Calculated properties

barium carbonate (No. 160), +1.5% uniaxial strain along [0001] by DFT-PBE => cell volume per atom 16 Å³ per atom [observed: unstrained BaCO3 (Pnma): volume = 15.22 Å³/atom (diffraction)]
ordered Sc0.5In0.5N (No. 156) by DFT-PBEsol => cell volume per atom 15 Å³ per atom
MoHfC2 (No. 164) by DFT-PBEsol => cell volume per atom 12 Å³ per atom
zinc-blende cadmium telluride (No. 216), +1.5% biaxial strain in the (001) plane by PET-OMAD-S+D3(BJ) (machine-learned potential) => cell volume per atom 33 Å³ per atom [observed: unstrained CdTe (F-43m): volume = 34.01 Å³/atom (diffraction)]
ordered AlP0.5Sb0.5 (No. 115), +2.4% uniaxial strain along [110] by DFT-PBEsol => cell volume per atom 25 Å³ per atom
KYS2 (No. 166) by DFT-PBEsol => cell volume per atom 25 Å³ per atom [observed: volume = 25.54 Å³/atom (293 K, diffraction)]
ReAl2 (No. 194) by DFT-r2SCAN => cell volume per atom 16 Å³ per atom
graphite (carbon) (No. 194), +1.2% biaxial strain in the (0001) plane by optB88-vdW => cell volume per atom 9 Å³ per atom [observed: unstrained C (P63/mmc): volume = 8.82 Å³/atom (diffraction)]
lithium borocarbide (No. 194), +0.5% uniaxial strain along [1-100] by DFT-PBEsol => cell volume per atom 8 Å³ per atom
fcc iridium (No. 225), at 2.5 GPa by GFN1-xTB (tight binding) => cell volume per atom 15 Å³ per atom [observed: Ir (Fm-3m) at ambient pressure: volume = 14.15 Å³/atom (diffraction)]
rock-salt potassium bromide (No. 225) by PET-OMAD-S (machine-learned potential) => cell volume per atom 35 Å³ per atom [observed: volume = 35.69 Å³/atom (diffraction)]
ordered In0.5Ga0.5N (No. 115), -2% biaxial strain in the (110) plane by DFT-PBE => cell volume per atom 14 Å³ per atom
hexagonal molybdenum phosphide, at 2 GPa by DFT-PBEsol => cell volume per atom 14 Å³ per atom [observed: MoP (P-6m2) at ambient pressure: volume = 14.35 Å³/atom (diffraction)]
wurtzite zinc sulfide (No. 186), +2% biaxial strain in the (0001) plane by DFT-PBEsol => cell volume per atom 20 Å³ per atom [observed: unstrained ZnS (P63mc): volume = 19.81 Å³/atom (diffraction)]
C1b MgAgAs by DFT-PBEsol => cell volume per atom 20 Å³ per atom [observed: volume = 20.25 Å³/atom (diffraction)]
PtBiSe (No. 198) by AM05 => cell volume per atom 23 Å³ per atom